With rev-vdW-DF2, we obtain for Zn2Ge3Cu3O8 (#99) a highest spin moment of any atom of 0.112 μ_B. Calculations on Cd2ZnS3 (I-4m2) with Stillinger-Weber (force field) yield a cell volume per atom of 23.0 Å³/atom. Calculations on P2Se3 (P21/c) with LAK (remark: doubtful: it includes the strain energy of another functional's geometry) yield a formation energy of 0.02 eV atom⁻¹. With DFT-r2SCAN, we obtain for scandium manganese aluminum arsenide (ScMn2AlAs) (#107) (spin-restricted) a density of electronic states g(E) within roughly 0.4 eV on either side of the Fermi level of 1.294 states/eV per atom. Calculations on CrB-type SrSi with DFT (LDA) yield a density of electronic states g(E) within roughly 0.2 eV on either side of the Fermi level of 0.392 states/eV per atom. With vdW-DF-cx, we obtain for Pt4SSe4Te3 (#8) a density of electronic states g(E) within roughly 0.4 eV on either side of the Fermi level of 0.304 states/eV per atom. Calculations on Ba4Al2TaNbO12 (#139) with DFT-PBE (remark: doubtful) yield a calculated Eg (direct) of 0.677 eV. Calculations on a sheet of Ge2PBr (-2.4% uniaxial strain along a shortest lattice vector) with DFT (LDA) yield a calculated E_gap of 1.09 eV. With DFT (LDA), we obtain for Sb3AsSe3 (#160) ([1-100] axis strained uniaxially by -1.2%) (remark: doubtful) a hole effective mass mh* harmonically averaged over directions of 0.682 m0. With GLLB-SC, we obtain for Ga8Te2Se5S (#156) ([11-20] axis strained uniaxially by -0.5%) a calculated Eg (direct) of 0.746 eV. Calculations on GeSiN2O (#8) (-1.2% (001) biaxial strain) with PET-MAD-S 1.6 (machine-learned potential) yield a cell volume per atom of 12.7 Å³/atom. Calculations on Cd4HgS5 (Imm2) (+2% biaxial strain in the (001) plane) with r²SCAN+rVV10 yield a hole effective mass mh* harmonically averaged over directions of 0.287 m0, an energy relative to the unstrained structure of 2.460 meV atom⁻¹ and an average in-plane stress (tensile positive) of 0.770 GPa. Calculations on cesium zirconium fluoride (Cs2ZrF6) (#164) with DFT-PBEsol yield a cell volume per atom of 19.3 Å³/atom. Experiment gives it a volume of 19.81 Å³/atom (diffraction). Calculations on In3AlP2Sb2 (#160) ([11-20] axis strained uniaxially by -1%) with SevenNet-l3i5+D3(BJ) (machine-learned potential) yield a cell volume per atom of 28.3 Å³/atom. With LAK, we obtain for Zn2HfSiO6 (P21/c) an electron effective mass m* of 0.37 m0. With rVV10, we obtain for VFeP2S6 (#5) (+2% (001) biaxial strain) a cell volume per atom of 20.1 Å³/atom.